At the PET-MAD-S 1.6 (machine-learned potential) level, ZrTi3Si8 in Amm2 shows an average volume per atom of 14.8 Å³/atom.
According to PBE, the tungsten molybdenum nitride WMoN2 in P-3m1, No. 164 (uniaxial strain ∥ [0001]: +1%) has an average volume per atom of 10.2 Å³/atom.
According to r²SCAN, rocksalt lanthanum monotelluride ((110) plane strained biaxially by +0.75%) has an average volume per atom of 34.5 Å³/atom. In the lab, unstrained LaTe (Fm-3m) shows a volume of 33.32 Å³/atom (diffraction).
According to EAM (force field), intermetallic PtAgCu2 in R-3m, No. 166 (uniaxial strain ∥ [0001]: +1.6%) has an average volume per atom of 13.9 Å³/atom.